Calculated properties

We ran PBE on Hf2Si3C5 in R3m, rhombohedral (biaxially strained by +2% in the (0001) plane) and found that its lattice parameter along the a axis is 3.345 angstrom, its c-axis lattice parameter is 40.48 angstrom, its ρ_calc is 6.368 g/cc, its average nearest-neighbor distance ⟨dNN⟩ is 1.958 angstrom, its min. C–1NN distance is 1.854 angstrom and its longest C–X distance (X = first-shell neighbor) is 2.112 angstrom. When PtNiGe2 in Pmn21 is calculated with PBEsol, the lattice parameter along the a axis is 3.613 angstrom, the b-axis lattice constant is 5.494 angstrom, the c-axis lattice parameter is 5.931 angstrom, the ρ_calc is 11.26 g/cc, the average nearest-neighbor distance ⟨dNN⟩ is 2.416 angstrom and the min. Pt–1NN distance is 2.405 angstrom. When Ga-I is calculated with r²SCAN, the cell volume per atom is 19.4 Å^3/atom. As measured, Ga (Cmce) has a volume of 19.59 Å³/atom (diffraction). When ordered Ba0.5Sr0.5ZrO3 in Cmcm, orthorhombic is calculated with PBEsol, the calculated direct band gap is 3.374 eV. We ran rev-vdW-DF2 on MoReS2Te2 in P-6m2, hexagonal (pressurized to 6 GPa) and found that its DOS near EF (about ±0.2 eV) is 0.384 states/eV per atom. When In8P7As in Cm is calculated with HSE06@PBE, the calculated direct band gap is 1.115 eV. We ran revTPSS on a sheet of HfTiS2Se2 (-1.6% biaxial strain in its plane) and found that its CBM depth below vacuum is 5.46 eV. When ordered ReSe0.5Te1.5 in P3m1, trigonal is calculated with PBEsol (remark: doubtful: it includes the strain energy of another functional's geometry), the formation energy per atom is 0.14 eV atom⁻¹. We ran PBE on Pb2BiTaO6 in I4/m, tetragonal and found that its hole conductivity effective mass (directional harmonic mean) is 0.451 m_e. When AlVO4 in I-4m2, tetragonal (biaxially strained by -0.5% in the (100) plane) is calculated with PBE, the cell volume per atom is 10.4 Å^3/atom. We ran optB88-vdW on Pb3S2Se in Immm (+1.5% uniaxial strain along [100]) and found that its lowest q = 0 optical phonon frequency ν_opt (minus sign if imaginary) is -34.00 cm-1. We ran PET-OMat-S (machine-learned potential) on CuInSn2 in P-3m1, trigonal and found that its formation energy per atom is 0.02 eV atom⁻¹. When CuSe3 in P4/mmm is calculated with PBEsol (remark: doubtful), the DOS near EF (about ±0.2 eV) is 0.359 states/eV per atom. When LaBiAl2O6 in R32, rhombohedral (biaxially strained by +3% in the (0001) plane) is calculated with PBE, the calculated band-gap energy is 2.47 eV. When Ho2YNi9Zn6 in P6/mmm, hexagonal is calculated with PBE, the lattice parameter along the a axis is 8.835 angstrom and the c-axis lattice parameter is 3.927 angstrom. When CsSnBrI2 perovskite in P4/mmm is calculated with PET-MAD-S 1.6 (machine-learned potential), the C44 is 5.67 GPa, the Poisson's ratio (Voigt–Reuss–Hill average) is 0.288, the longitudinal acoustic velocity (polycrystalline average) is 2.579 km s⁻¹, the shear sound speed (polycrystalline) is 1.408 km s⁻¹ and the Debye temperature from elastic constants is 131.4 K. We ran MACE-MPA-0+D3(BJ) (machine-learned potential) on AlB7As8 in Fmm2, orthorhombic and found that its formation energy per atom is 0.51 eV atom⁻¹. We ran optB88-vdW on PtAgCuAl in Pmmm, orthorhombic and found that its DOS near EF (about ±0.2 eV) is 0.371 states/eV per atom and its mean Fermi velocity ⟨vF⟩ is 7.354 10⁵ m/s. When TiGeO4 in Pmmm, orthorhombic (uniaxial strain ∥ [100]: +1%) is calculated with PBE, the cell volume per atom is 10.3 Å^3/atom. When ordered HfGe0.5Si0.5Se in P-4m2, tetragonal is calculated with PET-OMat-S (machine-learned potential), the bulk modulus B0 is 99 GPa. When a sheet of BiSbTe3 is calculated with PBEsol, the formation energy per atom is -0.13 eV atom⁻¹. When a freestanding sheet of ordered W0.5Mo0.5SSe is calculated with r²SCAN+rVV10, the calculated band-gap energy is 1.76 eV. We ran SevenNet-l3i5 (machine-learned potential) on Pb4HgSnSe6 in P-3m1, trigonal (remark: without LO-TO splitting) and found that its top zone-centre optical mode is 156 cm-1. When ordered Sn0.125Si0.875 in P3m1, trigonal (uniaxial strain ∥ [0001]: +1.2%) is calculated with r²SCAN, the average lateral strain is -0.166 %.